Calculated properties

Calculations on Cu2SnS3 in Cc (+1% uniaxial strain along [001], other dimensions held) with MACE-MPA-0+D3(BJ) (machine-learned potential) (remark: without LO-TO splitting) yield an ω<sub>max</sub>(Γ) of 345 1/cm.
Calculations on sodium palladium oxide (Na<sub>2</sub>PdO<sub>3</sub>) in C2/m with r2SCAN+D3(BJ)-ATM (remark: without LO-TO splitting) yield an ω<sub>max</sub>(Γ) of 559 1/cm.
With PET-MAD-S 1.6 (machine-learned potential), we obtain for Ta4AlGe in I422 (remark: without LO-TO splitting) an ω<sub>max</sub>(Γ) of 419 1/cm.
Calculations on TaNb6In in Pm-3 with SevenNet-0 (machine-learned potential) (remark: without LO-TO splitting) yield an ω<sub>max</sub>(Γ) of 206 1/cm.
With GGA-PBEsol, we obtain for Co<sub>2</sub>N (dicobalt nitride) in Pnnm (sheared by +3.6% between the [010] and [100] axes) (remark: without LO-TO splitting) an ω<sub>max</sub>(Γ) of 694 1/cm.
With r2SCAN meta-GGA, we obtain for Cd<sub>3</sub>Hg<sub>3</sub>S<sub>2</sub>Se<sub>4</sub> in P3m1 (remark: without LO-TO splitting) an ω<sub>max</sub>(Γ) of 275 1/cm.
With HSE12s, we obtain for HfPtPd2 in P4/mmm (remark: without LO-TO splitting) an ω<sub>max</sub>(Γ) of 200 1/cm.
With r2SCAN meta-GGA, we obtain for Gd<sub>2</sub>Si<sub>2</sub>O<sub>7</sub> (gadolinium pyrosilicate) in C2/m (-0.75% (100) biaxial strain) (remark: without LO-TO splitting) an ω<sub>max</sub>(Γ) of 1060 1/cm.
With GGA-PBEsol, we obtain for ordered SnS<sub>0.2</sub>Se<sub>0.6</sub>Te<sub>0.2</sub> in R3m ([0001] axis strained by +1.5%, remaining dimensions unchanged) (remark: without LO-TO splitting) an ω<sub>max</sub>(Γ) of 195 1/cm.
Calculations on NaAgHgSiTe<sub>4</sub> in I-4 with HSE06 hybrid DFT (remark: without LO-TO splitting) yield an ω<sub>max</sub>(Γ) of 356 1/cm.
With r2SCAN meta-GGA, we obtain for the In-Sn compound In<sub>2</sub>Sn in P6<sub>3</sub>/mmc (remark: without LO-TO splitting) an ω<sub>max</sub>(Γ) of 119 1/cm.
With PBEsol+D3, we obtain for Li2GeSe3 in Imm2 (remark: without LO-TO splitting) an ω<sub>max</sub>(Γ) of 400 1/cm.
With MACE-MPA-0 (machine-learned potential), we obtain for the W-Pd compound WPd<sub>3</sub> in I4/mmm (at p = 5 GPa) (remark: without LO-TO splitting) an ω<sub>max</sub>(Γ) of 202 1/cm.
Calculations on TaSe2 in R-3m (+3% biaxial strain in the (0001) plane) with r2SCAN+D3(BJ) (remark: without LO-TO splitting) yield an ω<sub>max</sub>(Γ) of 254 1/cm.
With GGA-PBEsol, we obtain for MgZn2O3 in I4/mmm (at 1.5 GPa) (remark: without LO-TO splitting) an ω<sub>max</sub>(Γ) of 519 1/cm.
Calculations on titanium tin oxide (TiSn<sub>2</sub>O<sub>6</sub>) in P-31m with r2SCAN meta-GGA (remark: without LO-TO splitting) yield an ω<sub>max</sub>(Γ) of 718 1/cm.
Calculations on cesium mercury titanium sulfide (Cs<sub>2</sub>Hg<sub>3</sub>Ti<sub>2</sub>S<sub>8</sub>) in P-1 with GGA-PBEsol (remark: without LO-TO splitting) yield an ω<sub>max</sub>(Γ) of 444 1/cm.
With r2SCAN meta-GGA, we obtain for CdO (cadmium oxide) in R3m (remark: without LO-TO splitting) an ω<sub>max</sub>(Γ) of 460 1/cm. As measured, CdO (rocksalt, Fm-3m) has a highest zone-centre phonon of 262 cm⁻¹ (infrared measurements).
With r2SCAN meta-GGA, we obtain for the Nb-W compound Nb<sub>3</sub>W<sub>5</sub> in Im-3m (lattice fixed to that of V<sub>3</sub>W<sub>5</sub>) (remark: without LO-TO splitting) an ω<sub>max</sub>(Γ) of 319 1/cm.
With HSE06 hybrid DFT, we obtain for Ga<sub>4</sub>Al<sub>2</sub>P<sub>5</sub>Sb in P3m1 (remark: without LO-TO splitting) an ω<sub>max</sub>(Γ) of 460 1/cm.
With rVV10, we obtain for Hf2NbSe2Te4 in P3m1 (+1.5% uniaxial strain along [11-20]) (remark: without LO-TO splitting) an ω<sub>max</sub>(Γ) of 229 1/cm.
Calculations on InAl<sub>3</sub>N<sub>3</sub>P in Pm with r2SCAN meta-GGA (remark: without LO-TO splitting) yield an ω<sub>max</sub>(Γ) of 732 1/cm.
Calculations on Sn<sub>3</sub>S<sub>3</sub>Se<sub>2</sub>Te in R3 with PET-OMAD-S+D3(BJ) (machine-learned potential) (remark: doubtful: it relaxed to a cell whose proportions differ from the given one's by over 8%; without LO-TO splitting) yield an ω<sub>max</sub>(Γ) of 286 1/cm.
Calculations on Y<sub>2</sub>CN<sub>2</sub>O<sub>2</sub> in P6<sub>3</sub>/mmc (+2.25% [0001] uniaxial strain) with GGA-PBEsol (remark: without LO-TO splitting) yield an ω<sub>max</sub>(Γ) of 2187 1/cm.